Simulation summary

Within PET-OMat-S (machine-learned potential), InAlN₂ (Pmc2₁) (+0.8% biaxial strain in the (001) plane) is found to have a V/N of 13 Å^3/atom.
Within EAM (force field), Ti (Fm3̄m) is found to have a V/N of 18 Å^3/atom. In experiments on Ti (P63/mmc), the volume is 17.66 Å³/atom (diffraction).
Within rev-vdW-DF2, AgCuAl₂ (P2/m) (+2.4% biaxial strain in the (001) plane) is found to have an average Fermi velocity of 9.321 10⁵ m/s, an energy difference ΔE with respect to the unstrained lattice of 5.638 meV per atom and an average in-plane normal stress (+ tensile, − compressive) of 2.385 GPa.
Within r2SCAN, TiPt7Si8 (Pm) is found to have a b-axis length of 3.584 Å, a crystal density of 11.21 g cm⁻³, an average nearest-neighbor distance of 2.434 Å and a lattice parameter β (conventional cell) of 95.39 degrees.